First-principles data

Formula  Symmetry  System  Theory  Result  expt.
tetragonal WS3  P4/ncc  free-standing 2D crystal, 3-layer-thick film  DFT-PBE  electron affinity (EA) 4.8 eV  -
bixbyite La2O3  -  Lu dopant on a La site (site 2 of 2), substitution level 1/16  SevenNet-0 (machine-learned potential)  ΔE_sub -0.2 eV  -
tetragonal Cs2FCl  P4/mbm  -  SevenNet-l3i5 (machine-learned potential)  volume per atom 35 A^3/atom  -
Ba2N  R-3m  (11-20) surface, 7.9 Å film  PET-OMat-S (machine-learned potential)  E_surf 0.1 J/m^2  -
tetragonal Ru2GaAl  P4/mmm  -  DFT-PBEsol  mean density of states in a window of roughly ±0.4 eV centred on E_F 0.752 states/eV per atom  -
monoclinic TiSnSe4  P2/m  free-standing 2D crystal, 2-layer-thick film  PBE+D3(BJ)  cleaving energy 0.4 J/m^2  -
monoclinic Mg2Mn3O8  C2/m  -  DFT (r2SCAN)  volume per atom 10 A^3/atom  -
MgAl2H8  P-3m1  sheet, 1 layer  PBEsol+D3(BJ)  electron affinity (EA) 3.2 eV  -
rhombohedral Sc4InN5  R-3m  neutral N vacancy (site 1 of 3), 30-atom supercell  DFT (LDA)  calculated largest gap near E_F 0.582 eV; calculated electronic gap between occupied and empty levels 0.000 eV  -
cubic Ga4SbP3  P-43m  -  PET-MAD-S 1.6 (machine-learned potential)  bulk elastic modulus 69 GPa  -
WSSe  R3m  sheet, 2 layers  MACE-MPA-0+D3(BJ) (machine-learned potential)  cleaving energy 0.5 J/m^2  -
ε-InSe  P-6m2  -  rSCAN  calculated E_g (direct) 0.659 eV  band gap = 1.31 eV (4 K, near-band-edge photoluminescence peak)